DFT results

PBEsol run on copper(I) chloride (CuCl) (space group #141) finished: cell volume per atom = 20.2 Å^3/atom; vs experiment: CuCl (P63mc): volume = 21.25 Å³/atom (diffraction)
PBEsol run on GeSiO4 (space group #65), +3.38% shear strain between [001] and [100] finished: lowest zone-centre optic mode frequency (negative when imaginary) = 177.9 cm^-1
spline MEAM (force field) run on hexagonal diamond silicon (space group #194) finished: lowest zone-centre optic mode frequency (negative when imaginary) = 156.7 cm^-1
PBEsol run on CaMgMn2Bi4 (space group Pmm2) finished: a = 4.432 angstrom, unit-cell edge length b = 4.435 angstrom, c = 10.15 angstrom, theoretical density = 8.411 g/cm^3, average nearest-neighbor distance = 2.981 angstrom, shortest Mg nearest-neighbour distance = 3.196 angstrom
HSE06@PBE run on alpha-zinc phosphide (space group #137), -3% uniaxial strain along [110], other dimensions held finished: calculated direct gap E_g,dir = 0.938 eV; vs experiment: unstrained Zn3P2 (P42/nmc): band gap = 1.5 eV (300 K, direct)
optB88-vdW run on WZrN2 (space group #51) (remark: doubtful: it includes the strain energy of another functional's geometry) finished: ΔH_f = -1.21 eV atom⁻¹
BLYP run on PtFe (space group #221) (remark: not the ground state) finished: net spin moment = 1.74 μB per atom; vs experiment: PtFe (L1_0, P4/mmm): saturation moment per atom = 1.7 μB (approximate value, magnetometry)
PBEsol run on SiO2 (space group Ima2), +1.5% biaxial strain in the (001) plane, other dimensions held finished: average nearest-neighbor distance = 1.630 angstrom, shortest Si nearest-neighbour distance = 1.626 angstrom, longest Si–X distance (X = first-shell neighbor) = 1.640 angstrom